Simulation summary

Experiment gives unstrained ZnAl2O4 (Fd-3m) a volume of 9.44 Å³/atom (diffraction). Within revPBE, ZnAl2O4 spinel in Fd-3m ((001)-plane biaxial strain: +3%) is found to have a cell volume per atom of 10 A^3/atom. In the lab, unstrained GaP (F-43m) shows a volume of 20.24 Å³/atom (diffraction). wurtzite GaP ((11-20)-plane biaxial strain: +4.5%) was studied in PET-MAD-S 1.6 (machine-learned potential), where its cell volume per atom equals 22 A^3/atom. MgMn3Zn4O8 in Cm was studied in PBE+U, where its cell volume per atom equals 13 A^3/atom. Within PBEsol, PbSiS3 in R3c (+1% strain applied along the [0001] axis) is found to have a cell volume per atom of 27 A^3/atom. When Si (Ia-3) at ambient pressure is measured, the volume is 18.26 Å³/atom (diffraction). Within r2SCAN, BC8 Si (under 1.5 GPa pressure) is found to have a cell volume per atom of 18 A^3/atom. GeSi2N4 in P21/m (+1.6% strain applied along the [001] axis) was studied in GFN1-xTB (tight binding), where its cell volume per atom equals 12 A^3/atom. Within rev-vdW-DF2, Na6Cl5Br in Cmmm ((010)-plane biaxial strain: -0.5%) is found to have a cell volume per atom of 23 A^3/atom. Within PBE+D3(BJ), Ga2SeS in P63mc ((0001)-plane biaxial strain: +1.5%) is found to have a cell volume per atom of 23 A^3/atom. When NaNbO3 (Pm-3m) is measured, the volume is 12.24 Å³/atom (diffraction). NaNbO3 in Pm-3m was studied in r2SCAN, where its cell volume per atom equals 12 A^3/atom. Pr11Ni4In9 in Cmmm was studied in PBE, where its cell volume per atom equals 27 A^3/atom. MgCu5S6 in Cm was studied in PET-OMat-S (machine-learned potential), where its cell volume per atom equals 18 A^3/atom. Within MACE-MPA-0 (machine-learned potential), LiPb2ReO6 in Fm-3m is found to have a cell volume per atom of 13 A^3/atom. Within PBEsol, LuYIn2O6 in Imm2 is found to have a cell volume per atom of 13 A^3/atom. Within AM05, CdCuO2 in P4/mmm is found to have a cell volume per atom of 11 A^3/atom. Within PBEsol+D3(BJ)-ATM, SiCO4 in Cmmm (at 10 GPa) is found to have a cell volume per atom of 7 A^3/atom. In experiments on unstrained NdS (Fm-3m), the volume is 23.16 Å³/atom (diffraction). B1 NdS ((001)-plane biaxial strain: +2%) was studied in r2SCAN (remark: doubtful: the cells may be in different spin or electronic states, so their differences needn't come from the stated change), where its cell volume per atom equals 25 A^3/atom.